We ran DFT-PBEsol on a Cs-for-Ba substitution in Ba2P (Cmce) (1 of 16 replaced) and found that its unit-cell parameter a is 4.599 angstrom, its b is 7.912 angstrom, its unit-cell parameter c is 16.19 angstrom, its mean dopant–neighbour distance over the 3 closest atoms is 3.518 angstrom and its lattice volume change on a per-atom basis is 2.459 %.
We ran DFT-r2SCAN on an Ag-for-Ir substitution in IrCoSi (P4/nmm) (1 of 8 replaced) and found that its unit-cell parameter a is 3.553 angstrom, its unit-cell parameter c is 5.844 angstrom, its mean dopant–neighbour distance over the 9 closest atoms is 2.665 angstrom and its lattice volume change on a per-atom basis is 1.071 %.
When K5PdO2Br (P4/mmm) is calculated with DFT-r2SCAN, the unit-cell parameter a is 5.248 angstrom and the unit-cell parameter c is 9.146 angstrom.
When an In-for-Au substitution in Sc2AuAl3 (R-3m) (1 of 8 replaced) is calculated with DFT-r2SCAN, the unit-cell parameter a is 5.371 angstrom, the unit-cell parameter c is 12.99 angstrom, the mean dopant–neighbour distance over the 6 closest atoms is 2.742 angstrom and the lattice volume change on a per-atom basis is 0.861 %.
We ran DFT-PBEsol on a Ti-for-Al substitution in Pb2AlTaO6 (Fm-3m) (1 of 4 replaced) and found that its unit-cell parameter a is 7.867 angstrom, its mean dopant–neighbour distance over the 6 closest atoms is 1.962 angstrom and its lattice volume change on a per-atom basis is 1.508 %.
We ran DFT-r2SCAN on LaIrSn (P-62m) and found that its unit-cell parameter a is 7.514 angstrom, its unit-cell parameter c is 4.243 angstrom, its crystal density is 10.80 g/cm^3, its mean nearest-neighbour distance is 2.925 angstrom and its minimum interatomic distance is 2.812 angstrom.
We ran r2SCAN+D3(BJ) on a Br-for-S substitution (site 3 of 3) in ordered InSbS1.5Te1.5 (R3m) (1 of 12 replaced) and found that its unit-cell parameter a is 4.073 angstrom, its unit-cell parameter c is 57.82 angstrom, its mean dopant–neighbour distance over the 3 closest atoms is 2.918 angstrom and its lattice volume change on a per-atom basis is 1.814 %.
We ran DFT-r2SCAN on P substituting for Se in Pb4SSe2Te (Cmmm) (1 in 8) and found that its unit-cell parameter a is 8.783 angstrom, its b is 12.39 angstrom, its unit-cell parameter c is 4.353 angstrom, its mean dopant–neighbour distance over the 6 closest atoms is 2.950 angstrom and its lattice volume change on a per-atom basis is -1.260 %.
When Zn substituting for Al (12-fold site) in ZrCu4Al8 (C2/m) (1 in 16) is calculated with DFT-r2SCAN, the unit-cell parameter a is 9.984 angstrom, the b is 8.595 angstrom, the unit-cell parameter c is 5.052 angstrom, the mean dopant–neighbour distance over the 12 closest atoms is 2.712 angstrom and the lattice volume change on a per-atom basis is -0.459 %.
We ran DFT-r2SCAN on YNiGa (Pnma) and found that its unit-cell parameter a is 6.913 angstrom, its b is 4.294 angstrom and its unit-cell parameter c is 7.205 angstrom.
Experimentally, La2BiO2 (I4/mmm) has a = 4.084 Å (powder). We ran DFT-r2SCAN on anti-ThCr2Si2-type La2BiO2 and found that its unit-cell parameter a is 4.077 angstrom and its unit-cell parameter c is 14.23 angstrom.
We ran DFT-r2SCAN on As substituting for Ge (site 3 of 3) in Sn3Ge3Si8 (R3m) (1 in 9) and found that its unit-cell parameter a is 4.065 angstrom, its unit-cell parameter c is 69.36 angstrom, its mean dopant–neighbour distance over the 4 closest atoms is 2.481 angstrom and its lattice volume change on a per-atom basis is 0.052 %.
When Sb3Te2S (P-3m1) is calculated with r2SCAN+D3(BJ), the unit-cell parameter a is 4.175 angstrom and the unit-cell parameter c is 23.98 angstrom.
When Y2ZrP3 (I4/mmm) is calculated with DFT-r2SCAN, the unit-cell parameter a is 3.919 angstrom and the unit-cell parameter c is 16.57 angstrom.
When a Co-for-Mo substitution in TaMoN (P4/nmm) (1 of 8 replaced) is calculated with DFT-r2SCAN, the unit-cell parameter a is 3.061 angstrom, the unit-cell parameter c is 7.805 angstrom, the average distance from the dopant atom to the nearest neighboring atom is 2.134 angstrom and the lattice volume change on a per-atom basis is -1.163 %.
We ran DFT-r2SCAN on ScCu9Ga2 (C2/m) and found that its unit-cell parameter a is 8.403 angstrom, its b is 4.852 angstrom and its unit-cell parameter c is 8.310 angstrom.